Calculated properties

compound, symmetry, case, functional, calculated E_g [eV], experimental value
trigonal GaYN₂, No. 156, -, HSE06, 2.09, -
monoclinic NbTaO₅, No. 6, external pressure of 4 GPa, LDA, 2.07, -
cubic perovskite lanthanum aluminum oxide, -, (001) plane strained biaxially by -2.25%, GW (G0W0@PBE), 4.22, unstrained LaAlO3 (perovskite): band gap 5.6 eV (d-state bandgap)
orthorhombic Zn₃PAs, No. 25, in the unit cell of Zn₃PSb, PBE+D3, 0.00, -
tetragonal Au₇Fe, No. 139, -, LDA, 0.00, -
CuI, P4/nmm, -2% uniaxial strain along [110], PBE0, 3.45, unstrained CuI (F-43m): band gap 3.0 eV (approximate)
Cu2CdSnO4, P-3m1, -, LAK, 0.00, -
2H-WSSe, P63mc, +2% biaxial strain in the (0001) plane, PBE+D3(BJ), 0.80, "WSSe (P3m1): optical gap 1.84 eV (film, 1 layer, photoluminescence band centre)"